PET-OMat-S (machine-learned potential) gives Al3NPAs (Imm2) (ε_[010] = -0.5%, uniaxial) a mean lattice thermal conductivity at 300 K of 21.75 W/(m K) and a mean lattice thermal conductivity at 300 K with a single isotope of each element of 21.75 W/(m K).
As measured, BaCd2As2 (P-3m1) has a thermal conductivity of 2.8 W/(m K) (polycrystal, 300 K, less the electrons' part) and a thermal conductivity of 2.83 W/(m K) (polycrystal, 295 K, laser flash). PET-OMat-S (machine-learned potential) predicts that CaAl2Si2-type BaCd2As2 (P-3m1) has a mean lattice thermal conductivity at 300 K of 2.248 W/(m K), a lattice thermal conductivity across the c axis at 300 K of 2.415 W/(m K), a lattice thermal conductivity along the c axis at 300 K of 1.914 W/(m K) and a mean lattice thermal conductivity at 300 K with a single isotope of each element of 2.261 W/(m K).
DFT-PBEsol predicts that α-NaAlO2 (R-3m) has a mean lattice thermal conductivity at 300 K of 21.54 W/(m K), a lattice thermal conductivity across the c axis at 300 K of 26.39 W/(m K), a lattice thermal conductivity along the c axis at 300 K of 11.83 W/(m K) and a mean lattice thermal conductivity at 300 K with a single isotope of each element of 21.56 W/(m K).
Measurements on Ge (Fd-3m) at ambient pressure find a thermal conductivity of 63 W/(m K) (300 K, lattice part). DFT (r2SCAN) predicts that Ge (pressure: 2 GPa) has a mean lattice thermal conductivity at 300 K of 65.78 W/(m K) and a mean lattice thermal conductivity at 300 K with a single isotope of each element of 74.67 W/(m K).
In experiments on Si (Fd-3m), the thermal conductivity is 150 W/(m K) (diamond cubic, 300 K). DFT (r2SCAN) predicts that Si has a mean lattice thermal conductivity at 300 K of 162.4 W/(m K) and a mean lattice thermal conductivity at 300 K with a single isotope of each element of 172.5 W/(m K).
As measured, GaAs (F-43m) has a thermal conductivity of 0.45 W/(cm K) (zincblende). DFT-PBEsol predicts that the gallium arsenide GaAs has a mean lattice thermal conductivity at 300 K of 37.73 W/(m K) and a mean lattice thermal conductivity at 300 K with a single isotope of each element of 38.51 W/(m K).
PET-MAD-S 1.6 (machine-learned potential) gives Al4AsSb3 (P-4m2) (+2% uniaxial strain along [100]) a mean lattice thermal conductivity at 300 K of 33.75 W/(m K), a lattice thermal conductivity across the c axis at 300 K of 36.66 W/(m K), a lattice thermal conductivity along the c axis at 300 K of 27.92 W/(m K) and a mean lattice thermal conductivity at 300 K with a single isotope of each element of 34.62 W/(m K).
DFT-PBEsol predicts that the magnesium zinc telluride MgZn3Te4 (P-43m) has a mean lattice thermal conductivity at 300 K of 10.91 W/(m K) and a mean lattice thermal conductivity at 300 K with a single isotope of each element of 11.28 W/(m K).
PET-OMAD-S+D3(BJ) (machine-learned potential) gives GaAl2NP2 (Imm2) (pressure: 4.5 GPa) a mean lattice thermal conductivity at 300 K of 31.86 W/(m K) and a mean lattice thermal conductivity at 300 K with a single isotope of each element of 32.48 W/(m K).
DFT (r2SCAN) predicts that the zinc cadmium telluride Zn3CdTe4 (P-43m) has a mean lattice thermal conductivity at 300 K of 8.063 W/(m K) and a mean lattice thermal conductivity at 300 K with a single isotope of each element of 8.302 W/(m K).
PET-MAD-S 1.6 (machine-learned potential) gives Mg2STe (R3m) a mean lattice thermal conductivity at 300 K of 13.58 W/(m K), a lattice thermal conductivity across the c axis at 300 K of 14.92 W/(m K), a lattice thermal conductivity along the c axis at 300 K of 10.90 W/(m K) and a mean lattice thermal conductivity at 300 K with a single isotope of each element of 14.43 W/(m K).
DFT-PBEsol gives Ba2Zn2Sb2O (P6_3/mmc) (remark: doubtful) a mean lattice thermal conductivity at 300 K of 3.153 W/(m K), a lattice thermal conductivity across the c axis at 300 K of 3.435 W/(m K), a lattice thermal conductivity along the c axis at 300 K of 2.590 W/(m K) and a mean lattice thermal conductivity at 300 K with a single isotope of each element of 3.184 W/(m K).
PET-OMAD-S+D3(BJ) (machine-learned potential) predicts that CdI2-type SiS2 has a mean lattice thermal conductivity at 300 K of 31.52 W/(m K), a lattice thermal conductivity across the c axis at 300 K of 45.12 W/(m K), a lattice thermal conductivity along the c axis at 300 K of 4.321 W/(m K) and a mean lattice thermal conductivity at 300 K with a single isotope of each element of 32.11 W/(m K).
In experiments on unstrained CrSi2 (P6222), the thermal conductivity is 10.6 W/(m K) (293 K), the thermal conductivity is 10.5 W/(m K) (single crystal, in the basal plane, 300 K, less the electrons' part) and the thermal conductivity is 14.5 W/(m K) (single crystal, along c, 300 K, less the electrons' part). PET-OMat-S (machine-learned potential) gives C40 CrSi2 (P6222) (-1% biaxial strain in the (0001) plane) a mean lattice thermal conductivity at 300 K of 21.98 W/(m K), a lattice thermal conductivity across the c axis at 300 K of 21.45 W/(m K), a lattice thermal conductivity along the c axis at 300 K of 23.03 W/(m K) and a mean lattice thermal conductivity at 300 K with a single isotope of each element of 22.92 W/(m K).
PET-MAD-S 1.6+D3(BJ) (machine-learned potential) gives the scandium indium nitride Sc2InN3 (P-3m1) (pressure: 4 GPa) a mean lattice thermal conductivity at 300 K of 18.97 W/(m K), a lattice thermal conductivity across the c axis at 300 K of 20.31 W/(m K), a lattice thermal conductivity along the c axis at 300 K of 16.28 W/(m K) and a mean lattice thermal conductivity at 300 K with a single isotope of each element of 18.99 W/(m K).
PET-MAD-S 1.6 (machine-learned potential) predicts that Mg2ZnAs2 (P3m1) (-1.5% biaxial strain in the (0001) plane) has a mean lattice thermal conductivity at 300 K of 1.929 W/(m K), a lattice thermal conductivity across the c axis at 300 K of 2.331 W/(m K), a lattice thermal conductivity along the c axis at 300 K of 1.125 W/(m K) and a mean lattice thermal conductivity at 300 K with a single isotope of each element of 1.948 W/(m K).